Formula & Symmetry & Functional & Remark & Result & experiment \\
\hline
BaLaAgBr$_6$ & P$\bar{6}$, no. 174 & r2SCAN+rVV10 & without LO-TO splitting & highest optical phonon frequency at Γ 150 cm⁻¹ & - \\
K$_2$YScO$_4$ & C2/m, no. 12 & r2SCANh & - & volume per atom 14.8 Å³ per atom & - \\
AgZn$_2$InS$_4$ & Pmn2$_1$, no. 31 & r2SCAN meta-GGA & - & volume per atom 21.9 Å³ per atom & - \\
InTiTaO$_6$ & Pc, no. 7 & phonons at Γ and the response to a field (r2SCAN) & - & ε$_s$ (AMSET input) 25.5; effective polar phonon frequency in energy units 70 meV & - \\
ordered Sn$_{0.5}$Si$_{0.5}$O$_2$ & I4$_1$/amd, no. 141 & a calculation of effective masses (r2SCAN on HSE06's structure, without spin-orbit coupling) & - & mean hole effective mass m$_h$* 2.42 mₑ; DOS effective mass of electrons m$_{de}$ 0.31 mₑ; electron effective mass in the lightest direction 0.31 mₑ; electron effective mass in the heaviest direction 0.33 mₑ; energy separation to the next conduction band at the CBM 2.05 eV; valence-band DOS effective mass 3.01 mₑ & - \\
Li$_4$ZnTeO$_6$ & C2, no. 5 & r2SCAN meta-GGA & - & DOS effective mass of electrons m$_{de}$ 0.58 mₑ; electron effective mass in the lightest direction 0.53 mₑ; electron effective mass in the heaviest direction 0.67 mₑ; energy separation to the next conduction band at the CBM 3.42 eV; valence-band DOS effective mass 5.88 mₑ; hole effective mass in the lightest direction 1.82 mₑ & - \\
La$_3$SiH$_4$ & P4/mmm, no. 123 & r2SCAN meta-GGA & - & formation energy per atom -0.73 eV per atom & - \\
Yb3Mg & Pm-3m & r2SCAN+rVV10 & - & volume per atom 30.9 Å³ per atom & - \\
KLaS$_2$ & R$\bar{3}$m, no. 166 & r2SCAN meta-GGA & - & volume per atom 29.2 Å³ per atom & volume 28.79 Å³/atom (300 K, diffraction) \\
CaCuBO$_3$ & P2$_1$/m, no. 11 & r2SCAN+rVV10 with independent particles and HSE06's gap & - & high-frequency dielectric constant ε$_∞$ in the independent-particle approximation 3.80; Abbe number V$_d$ 14.8; variation of the optical absorption onset with polarisation 1.15 eV; maximum theoretical power conversion efficiency (PCE) of a solar absorber layer 500 nm thick 1.7 %; linear absorption coefficient at a wavelength of 589 nm 0.00 per μm & - \\
LiCaP & Pnma & a calculation of effective masses (r2SCAN on HSE06+D3's structure, without spin-orbit coupling) & - & hole effective mass in the lightest direction 0.24 mₑ; highest hole effective mass in any crystal direction 0.86 mₑ; VB1–VB2 splitting at the VBM 0.16 eV; minimum energy separation to the next conduction band for states near the CBM 0.41 eV; minimum VB1–VB2 splitting over states near the VBM 0.08 eV; larger of mean m$_e$* and mean m$_h$* at the r²SCAN level 0.54 mₑ & - \\
CaCuSn & P6$_3$/mmc, no. 194 & r2SCAN meta-GGA & - & formation energy per atom -0.44 eV per atom & - \\
CuAsTe & P21/m & r2SCAN, from the optical spectrum & - & Drude plasma frequency 4.45 eV & - \\
half-Heusler HfPtGe & - & HSE06 hybrid DFT & - & computed energy gap 1.50 eV & - \\
ordered Cs$_{0.75}$Rb$_{0.25}$O & C2, no. 5 & r2SCAN meta-GGA & - & r2SCAN-calculated ε$_{inf}$ 2.98 & - \\
KBaCu$_2$P$_2$ & P$\bar{3}$m1, no. 164 & r2SCAN+rVV10 & - & width of the photon-energy range with indefinite permittivity 0.34 eV; C* 18; L* colour parameter 56; a* (redness/greenness) 18; CIELAB b* 4; minimum plasma energy over polarizations 0.11 eV & - \\